Experiment gives SeO2 (P42/mbc) a volume of 14.58 Å³/atom (139 K, diffraction).
Task: estimate the DFT-LDA result for α-selenious anhydride.
Answer: mean atomic volume 14 Å³ per atom

Q: What does SevenNet-l3i5+D3(BJ) (machine-learned potential) give for CaLa₂O₄ (Fd3̄m, cubic)?
A: The mean atomic volume is 18 Å³ per atom.

Task: estimate the GGA-PBEsol result for Hg₂MgSTe₂ (P3m1, trigonal).
Answer: mean atomic volume 30 Å³ per atom

Task: estimate the DFT-LDA result for Ca₂SSe (P4/mmm, tetragonal).
Answer: mean atomic volume 23 Å³ per atom

Task: estimate the PET-MAD-S 1.6 (machine-learned potential) result for Rh2AlSi2 (C2/m).
Answer: mean atomic volume 14 Å³ per atom

Q: What does HSE give for Cu₄Ge₂SSeTe₄ (Cm, monoclinic)?
A: The mean atomic volume is 25 Å³ per atom.

Q: What does MEAM (force field) give for CoMn (Pmma, orthorhombic)?
A: The mean atomic volume is 11 Å³ per atom.

Task: estimate the optB88-vdW result for Ti6IrSb (Pm-3).
Answer: mean atomic volume 17 Å³ per atom

Task: estimate the r²SCAN+rVV10 result for S₃TeZr₂ (P3m1, trigonal) ((0001)-plane biaxial strain: -1%).
Answer: mean atomic volume 24 Å³ per atom

When GaN (P63mc) is measured, the volume is 11.52 Å³/atom (diffraction).
Task: estimate the GGA-PBEsol result for gallium mononitride.
Answer: mean atomic volume 11 Å³ per atom

Q: What does vdW-DF3-opt2 give for CsF₆TlZr (P312, trigonal)?
A: The mean atomic volume is 23 Å³ per atom.

Task: estimate the GGA-PBEsol result for Zr3In2Si (P4/mmm).
Answer: mean atomic volume 20 Å³ per atom

Task: estimate the PET-OMAD-S (machine-learned potential) result for AsGa₅PSb₃ (R3m, rhombohedral) ((101̄0)-plane biaxial strain: -0.8%).
Answer: mean atomic volume 25 Å³ per atom

Task: estimate the r²SCAN result for CdHg₂SSeTe (P2₁, monoclinic).
Answer: mean atomic volume 30 Å³ per atom

Task: estimate the r²SCAN result for AgIr₂Mg₃ (P4/mmm, tetragonal).
Answer: mean atomic volume 16 Å³ per atom

Q: What does r²SCAN give for FrI₃Mg (P6₃/mmc, hexagonal)?
A: The mean atomic volume is 43 Å³ per atom.

Measurements on unstrained LaNbO4 (C2/c) find a volume of 13.85 Å³/atom (diffraction).
Q: What does GGA-PBEsol give for fergusonite lanthanum orthoniobate (C2/c, monoclinic) ((001)-plane biaxial strain: -2.4%)?
A: The mean atomic volume is 13 Å³ per atom.

Task: estimate the MACE-MPA-0 (machine-learned potential) result for AgGaZn5 (P4/mmm).
Answer: mean atomic volume 17 Å³ per atom

Task: estimate the GGA-PBEsol result for Al₅BN₆ (P31m, trigonal) (under uniaxial strain of +2% in the [0001] direction).
Answer: mean atomic volume 10 Å³ per atom

Task: estimate the DFT-LDA result for B20 GeRu (P2₁3, cubic) (under uniaxial strain of -3% in the [001] direction).
Answer: mean atomic volume 14 Å³ per atom

Task: estimate the r²SCAN+D3(BJ) result for Cu₂S₃TeV (Cm, monoclinic).
Answer: mean atomic volume 22 Å³ per atom

Task: estimate the PET-OMat-S (machine-learned potential) result for Pb₃Pt₄SiTi₄ (Pmm2, orthorhombic).
Answer: mean atomic volume 20 Å³ per atom

Task: estimate the r²SCAN+rVV10 result for Ga3AlP2Sb2 (R3m) (+2.4% uniaxial strain along [11-20]).
Answer: mean atomic volume 25 Å³ per atom

Task: estimate the HSE12s result for CuGePSe (R3m, rhombohedral).
Answer: mean atomic volume 20 Å³ per atom

Q: What does SevenNet-l3i5 (machine-learned potential) give for CdH₆Pt (R3̄, rhombohedral)?
A: The mean atomic volume is 10 Å³ per atom.

Q: What does AM05 give for Ag₂S₃Si (Cc, monoclinic)?
A: The mean atomic volume is 21 Å³ per atom.

Q: What does DFT-LDA give for AlIrMnTa (F4̄3m, cubic) (under uniaxial strain of -0.75% in the [111] direction)?
A: The mean atomic volume is 14 Å³ per atom.

Q: What does r²SCAN give for Al₃CN₃Si (Pm, monoclinic)?
A: The mean atomic volume is 10 Å³ per atom.

Q: What does r²SCAN give for AgAu₂W (P4/mmm, tetragonal)?
A: The mean atomic volume is 17 Å³ per atom.

Q: What does GGA-PBEsol give for AgCuGa₂Se₂Te₂ (P1, triclinic)?
A: The mean atomic volume is 25 Å³ per atom.

Task: estimate the PET-OMat-S (machine-learned potential) result for La₂NiZn (Amm2, orthorhombic) (at a pressure of 3 GPa).
Answer: mean atomic volume 24 Å³ per atom

Task: estimate the AM05 result for AsGa₂O₈Ta (Cmmm, orthorhombic).
Answer: mean atomic volume 10 Å³ per atom